Computed values

* CuHg₂InS₄ (#8): GGA-PBEsol mean atomic volume 22.9 Å^3/atom
* PdAuZn (#107), (001) biaxial strain, ε = +0.75%: GGA-PBEsol mean atomic volume 14.9 Å^3/atom
* RbNCO (#160): HSE mean atomic volume 23.5 Å^3/atom
* Pb₄CdS₅ (#87): HSE mean atomic volume 25.5 Å^3/atom
* orthorhombic Cu2GeSe3 (Imm2), -0.5% biaxial strain in the (010) plane: HSE12s mean atomic volume 21.8 Å^3/atom [measured: unstrained Cu2GeSe3 (Cc): volume = 21.48 Å³/atom (293 K, diffraction)]
* Ba3HfTi2P6 (C2/m): PET-MAD-S 1.6 (machine-learned potential) mean atomic volume 23.4 Å^3/atom
* Ca₂PtO₄ (#74): PET-MAD-S 1.6 (machine-learned potential) mean atomic volume 14.1 Å^3/atom
* K2NaLiTeSe (I212121): r²SCAN mean atomic volume 29.9 Å^3/atom
* Sr2Ni2Si5Ge (Amm2), at 2 GPa: MACE-MPA-0 (machine-learned potential) mean atomic volume 17.4 Å^3/atom
* SnSe (#186): r2SCAN+rVV10+SOC mean atomic volume 28.7 Å^3/atom [measured: SnSe (Fm-3m): volume = 27.27 Å³/atom (diffraction)]
* Fr₂Ga₂P₂O (#12): GGA-PBEsol mean atomic volume 25.1 Å^3/atom
* Ni5Ag (P4/mmm): OFR2 mean atomic volume 11.5 Å^3/atom
* CsLiPdF₆ (#149): SevenNet-0 (machine-learned potential) mean atomic volume 18.2 Å^3/atom
* Zr₂NbRuN₄ (#25): r2SCAN+rVV10 mean atomic volume 11.6 Å^3/atom
* Ga₂SeTe₂ (#166): optB88-vdW mean atomic volume 26.2 Å^3/atom
* NaO₃At (#161): r²SCAN mean atomic volume 15.0 Å^3/atom
* BaAu₃In (#107): rev-vdW-DF2 mean atomic volume 25.6 Å^3/atom
* GaWO₄F (#129): GGA-PBEsol mean atomic volume 13.2 Å^3/atom
* tetrataenite (NiFe), +3% [100] uniaxial strain: TPSS mean atomic volume 11.1 Å^3/atom [measured: unstrained NiFe (P4/mmm): volume = 11.49 Å³/atom (diffraction)]
* AuAg (#51): GGA-PBEsol mean atomic volume 16.8 Å^3/atom
* MgGeZn₂S₄ (#25): LDA mean atomic volume 23.7 Å^3/atom
* Co₂FePb (#225): SevenNet-0 (machine-learned potential) mean atomic volume 14.0 Å^3/atom
* NaRbK2OI2 (I4mm): SevenNet-l3i5 (machine-learned potential) mean atomic volume 35.5 Å^3/atom
* Bi₂O₂Se (#139): HSE mean atomic volume 18.4 Å^3/atom [measured: volume = 18.49 Å³/atom (diffraction)]
* ZnSe (#160), (0001) biaxial strain, ε = +1%: GGA-PBEsol mean atomic volume 22.7 Å^3/atom [measured: unstrained ZnSe (F-43m): volume = 22.55 Å³/atom (diffraction)]
* TaZr₃Mo₃Al (#146): r²SCAN mean atomic volume 18.3 Å^3/atom
* Ge₇Sn₃ (#44): r²SCAN mean atomic volume 26.4 Å^3/atom
* NaAg₃ZrSe₄ (#215), (111) biaxial strain, ε = +2%: r²SCAN mean atomic volume 28.3 Å^3/atom
* Ge₂SiC (#115), at p = 12 GPa: GFN1-xTB (tight binding) mean atomic volume 16.3 Å^3/atom
* RuCoNi₂Si₈ (#123): PET-OMat-S (machine-learned potential) mean atomic volume 13.7 Å^3/atom
* Sb6O8S (R-3): LDA mean atomic volume 16.6 Å^3/atom
* Ni₅SnSb (#123): PET-OMat-S (machine-learned potential) mean atomic volume 14.2 Å^3/atom